Measurements on SnCu3 (orthorhombic Cu3Ti type, Pmmn) find a density of 8.9 g/cm³. Calculations on SnCu₃ (Pm-3m) with r²SCAN+rVV10 yield a calculated density of 9.28 g/cc, a cohesive energy (E_coh) of 3.91 eV atom⁻¹ and a Fermi-level density of states of 0.268 per eV per atom.
Calculations on RuCo (Pmma) with DFT (r2SCAN) yield an atomic volume of 12.1 Å^3/atom.
Calculations on Ga₄Pd₅O₁₆ (C2/m) with hybrid DFT (HSE06) yield a calculated Eg of 3.08 eV.
With Boltzmann equation in PET-MAD, on a structure that the potential relaxed and DFT didn't, with Sn's mass set to 47.9, we obtain for SnScBO₅ (Cc) (temperature: 300, grain: 20, mass of: Sn, mass: 47.9) a direction-averaged κL (20 nm grains, 300 K, MLIP phonon BTE, one element's mass altered) of 4.85 W/m-K.
With phonons at Γ and the response to a field (r²SCAN+rVV10), we obtain for Tl₂SiTe₃ (Pnma) (temperature: 600, bands: hse06, carriers: electrons, doping: 19) a static dielectric constant εs (AMSET input) of 23.0 and an effective energy of the polar optical phonons of 11 meV.
Calculations on Nb₅Ta₂Hf (R-3m) with DFT (r2SCAN) yield a logarithmic average phonon frequency ω_log in r2SCAN of 12.7 meV, a defect-free London length λL with the r2SCAN functional of 50 nm, a clean-limit coherence length (r2SCAN) of 18 nm, a superconducting gap variation over the Fermi surface (r2SCAN) of 22 %, a r2SCAN-calculated λ × mean-squared phonon energy of 278 meV² and a depairing current density Jd of the defect-free crystal of 218 MA/cm².
With r²SCAN+U, we obtain for MgCu₂O₄ (I4₁/amd) (spin-unpolarized) a G-modulus of 28.5 GPa and a Young's modulus of 76.9 GPa.
Calculations on LuHoF₆ (Fm-3m) with r²SCAN0, of the electrons alone, at long wavelengths yield an optical anisotropy Δn of 0.000 and a refr. index of 1.352.
With DFT (r2SCAN), we obtain for WY₂N₄ (Pnma) a magnetic moment per atom of 0.00 μB per atom.
With phonons alone in r²SCAN, at 300 K, we obtain for Ti₄C₃N (R-3m) an electron λ_mfp (300 K, r2SCAN, any SOC correction applied) of 13.2 nm and a ρph(300 K) from r2SCAN with any SOC correction of 13.83 uOhm cm.
Calculations on Dy2RhCu (Fm-3m) with DFT (r2SCAN) yield a calculated density of 10.18 g/cc, an energy relative to competing phases of 27 meV/atom and a Fermi-level density of states of 0.57 per eV per atom.
Calculations on the (301) face of Ba₂CsGeO₄F (I4/mcm) with DFT (r2SCAN) yield a surface energy σ of 0.65 J/m^2.
With r²SCANh, we obtain for WZnO₃F₂ (C2/m) a high-frequency dielectric constant ε∞ of 3.09, a lowest optical phonon frequency ω_opt(Γ) of 62 1/cm and a highest Γ-point phonon frequency including LO–TO splitting of 1052 1/cm.
Experimentally, FeBiO3 (perovskite) has a saturation moment per atom of 0.01 μB (in a saturating field, 5 K, weak ferromagnetism of canted antiferromagnet, epitaxial film, SQUID magnetometry). Calculations on orthorhombic FeBiO₃ with r²SCAN+U yield a magnetic moment per atom of 0.00 μB per atom.
With DFT (r2SCAN), we obtain for RuCoB₂ (Cmcm) a bulk modulus of 319 GPa.
Calculations on Cr4Ti5GeO18 (P-1) with r²SCAN+U yield a calculated density of 4.72 g/cc and an energy relative to competing phases of 30 meV/atom.
With DFT (r2SCAN), we obtain for YZrIn (P63/mmc) an atomic volume of 25.4 Å^3/atom.
Calculations on BiY₄CsTe₄ (R3m) (spin-orbit: if heavy) with the Boltzmann equation for a metal (on r²SCAN's electron-phonon coupling, with PBEsol's spin-orbit correction) yield a ρph(300 K) from r2SCAN with any SOC correction of 67.40 uOhm cm, a r2SCAN electron-phonon resistivity at 300 K in the lowest-resistivity direction, including any SOC correction of 45.15 uOhm cm, a r2SCAN electrical resistivity anisotropy ratio (max/min, including any SOC correction) of 100.27, an electron λ_mfp (300 K, r2SCAN, any SOC correction applied) of 4.9 nm, a r2SCAN Drude scattering time τ of electrons at 300 K, including any SOC correction of 8.7 fs and a r2SCAN resistivity of a square wire of width 8 nm at 300 K, including any spin-orbit correction of 60.8 uOhm cm.
Calculations on Th2SnN2 (I4/mmm) with r²SCAN+rVV10 yield a G-modulus of 34 GPa and a Young's modulus of 86 GPa.
With DFT (r2SCAN), we obtain for the (116) surface of SrCuB3As (I4/mmm) a surface energy σ of 1.23 J/m^2.
With DFT (r2SCAN), we obtain for KNaSb2O6 (R-3) a magnetic moment per atom of 0.00 μB per atom.
In the lab, Al2CaO4 (P21/c) shows a volume of 12.76 Å³/atom (diffraction). Calculations on dmitryivanovite (Al₂CaO₄) with r²SCAN, at 300 K with vibrations yield a V(300 K) from r2SCAN with phonon contributions of 12.65 Å^3/atom.
Calculations on LaN (R3m) with r²SCAN+D4 yield a magnetic moment per atom of 0.00 μB per atom.
Calculations on NaScTi15O32 (Pmm2) with B3LYP yield a magnetic moment per atom of 0.00 μB per atom.
As measured, Zn2TiO4 (P4322) has a volume of 10.81 Å³/atom (diffraction). Calculations on Zn2TiO4 (Imma) with r²SCANh yield an atomic volume of 10.7 Å^3/atom.
With the bands' velocities (r²SCAN, with PBEsol's spin-orbit correction), we obtain for Li2Lu2Y4N7 (R-3m) (spin-orbit: if heavy) a r2SCAN plasma energy including any spin-orbit correction of 1.73 eV.
With r²SCAN+rVV10, we obtain for AuSr₂O₃ (C2/m) a formation enthalpy of -2.15 eV atom⁻¹.
Measurements on AlScO3 (Pnma) find a volume of 9.30 Å³/atom (283 K, diffraction). With DFT (r2SCAN), we obtain for AlScO₃ (P6₃mc) an atomic volume of 10.4 Å^3/atom.
Calculations on MnCdO₃ (Pnma) with r²SCAN+U with independent particles and r²SCAN+U's gap, at long wavelengths yield an independent-particle birefringence Δn in the long-wavelength limit of 0.074 and a zero-frequency IPA refractive index n(0) of 3.30.
Calculations on PdMgO₃ (P2₁/c) with hybrid DFT (HSE06) yield a double refraction at 193 nm calculated from HSE06 hybrid-functional bands of 0.168 and a refractive index n at 193 nm from the HSE06 band structure of 1.12.
With DFT (r2SCAN), we obtain for Hf2ZrB2C2 (R-3m) a magnetic moment per atom of 0.00 μB per atom.
With r²SCAN+rVV10, we obtain for Sr₇Ge₅N₄ (P2₁/m) a calculated density of 4.69 g/cc, an energy relative to competing phases of 6 meV/atom, a cohesive energy (E_coh) of 4.16 eV atom⁻¹ and a Fermi-level density of states of 0.19 per eV per atom.